Calculated properties

At the SevenNet-l3i5 (machine-learned potential) level, RbHgInF6 in P312 shows a volume of 20.6 Å³/atom.
At the optPBE-vdW level, CuCNS in P63mc shows a volume of 17.7 Å³/atom. In experiments on CuCNS (Pbca), the volume is 16.53 Å³/atom (diffraction).
At the DFT (r2SCAN) level, InGa5ScSb7 in R3m shows a volume of 30.7 Å³/atom.
At the DFT-PBEsol level, Hf2CdC in R-3m shows a volume of 17.0 Å³/atom.
According to DFT-PBEsol, ZrF4 in Fdd2 has a volume of 15.3 Å³/atom. In the lab, ZrF4 (P42/m) shows a volume of 12.04 Å³/atom (293 K, diffraction).
According to PET-OMAD-S (machine-learned potential), Co3NiSi8 in Pm-3m (+1.5% biaxial strain in the (110) plane) has a volume of 12.8 Å³/atom.
At the SevenNet-l3i5 (machine-learned potential) level, Li2PdH4 in I4/mmm shows a volume of 9.4 Å³/atom.
At the DFT-PBEsol level, defect chalcopyrite cadmium gallium sulfide shows a volume of 22.1 Å³/atom. In the lab, it shows a volume of 22.37 Å³/atom (diffraction).